According to the RPA on the volume (on r2SCAN's orbitals), Mg3Ag7Hg2 (C2/m) has a volume in the random-phase approximation of 17.94 Å³/atom. As measured, ThRu2 (Fd-3m) has a volume of 18.67 Å³/atom (diffraction). At the the RPA on the volume (on r2SCAN's orbitals) level, ThRu2 (Fd-3m) shows a volume in the random-phase approximation of 18.83 Å³/atom. At the the RPA on the volume (on r2SCAN's orbitals) level, Hf5Ge3B (No. 193) shows a volume in the random-phase approximation of 16.98 Å³/atom. When Ca2Rh5B4 (Fmmm) is measured, the volume is 13.54 Å³/atom (diffraction). According to the RPA on the volume (on r2SCAN's orbitals), Ca2Rh5B4 (Fmmm) has a volume in the random-phase approximation of 13.64 Å³/atom. Experiment gives Li6Zr2O7 (C2/c) a volume of 10.46 Å³/atom (diffraction). At the the RPA on the volume (on r2SCAN's orbitals) level, Li6Zr2O7 (No. 15) shows a volume in the random-phase approximation of 10.40 Å³/atom. Measurements on Ag2Te (P21/c) find a volume of 22.58 Å³/atom (295 K, diffraction). At the the RPA on the volume (on r2SCAN's orbitals) level, β-silver telluride shows a volume in the random-phase approximation of 22.42 Å³/atom. In experiments on LaSi (Pnma), the volume is 25.16 Å³/atom (diffraction). According to the RPA on the volume (on r2SCAN's orbitals), FeB-type lanthanum monosilicide has a volume in the random-phase approximation of 25.41 Å³/atom. Experimentally, CsH2AsO4 (Fdd2) has a volume of 15.72 Å³/atom (diffraction). At the the RPA on the volume (on r2SCAN's orbitals) level, ferroelectric cesium dihydrogen arsenate shows a volume in the random-phase approximation of 16.18 Å³/atom. At the the RPA on the volume (on r2SCAN's orbitals) level, Th5PSe4 (I4/m) shows a volume in the random-phase approximation of 25.59 Å³/atom. At the the RPA on the volume (on r2SCAN's orbitals) level, HfCuGa (P63/mmc) shows a volume in the random-phase approximation of 15.87 Å³/atom. At the the RPA on the volume (on r2SCAN's orbitals) level, Cu2ZnGeTeS3 (No. 8) shows a volume in the random-phase approximation of 20.57 Å³/atom. Measurements on HfW2 (Fd-3m) find a volume of 18.16 Å³/atom (diffraction). At the the RPA on the volume (on r2SCAN's orbitals) level, C15 HfW2 (Fd-3m) shows a volume in the random-phase approximation of 17.98 Å³/atom. According to the RPA on the volume (on r2SCAN's orbitals), Th2NiP2 (No. 194) has a volume in the random-phase approximation of 20.62 Å³/atom. At the the RPA on the volume (on r2SCAN's orbitals) level, barium manganese arsenide (No. 139) shows a volume in the random-phase approximation of 23.49 Å³/atom. According to the RPA on the volume (on r2SCAN's orbitals), ordered MoTe0.5Se1.5 (No. 156) has a volume in the random-phase approximation of 21.70 Å³/atom. Experimentally, CuScO2 (P63/mmc) has a volume of 12.78 Å³/atom (200 K, diffraction). According to the RPA on the volume (on r2SCAN's orbitals), 2H-CuScO2 (P63/mmc) has a volume in the random-phase approximation of 12.84 Å³/atom. As measured, ZnWO4 (P2/c) has a volume of 11.07 Å³/atom (293 K, diffraction). According to the RPA on the volume (on r2SCAN's orbitals), ZnWO4 (P2/c) has a volume in the random-phase approximation of 11.03 Å³/atom. At the the RPA on the volume (on r2SCAN's orbitals) level, Ca2(Se2O5)(SeO3) (No. 2) shows a volume in the random-phase approximation of 14.95 Å³/atom. At the the RPA on the volume (on r2SCAN's orbitals) level, CaTh3N4 (No. 221) shows a volume in the random-phase approximation of 16.79 Å³/atom. Experimentally, Na4SiO4 (P-1) has a volume of 12.71 Å³/atom (diffraction). At the the RPA on the volume (on PBEsol's orbitals) level, sodium orthosilicate (No. 2) shows a volume in the random-phase approximation of 12.79 Å³/atom. At the the RPA on the volume (on r2SCAN's orbitals) level, Fe7Ni5 (No. 123) shows a volume in the random-phase approximation of 11.66 Å³/atom. In the lab, CsNa3P4O12·4H2O (Imm2) shows a volume of 12.39 Å³/atom (diffraction). According to the RPA on the volume (on PBEsol's orbitals), CsNa3P4O12·4H2O (Imm2) has a volume in the random-phase approximation of 12.22 Å³/atom. At the the RPA on the volume (on r2SCAN's orbitals) level, Ta3Nb2B6 (No. 38) shows a volume in the random-phase approximation of 10.66 Å³/atom. As measured, Ni2B (I4/mcm) has a volume of 8.82 Å³/atom (diffraction). According to the RPA on the volume (on r2SCAN's orbitals), dinickel boride (No. 140) has a volume in the random-phase approximation of 8.81 Å³/atom.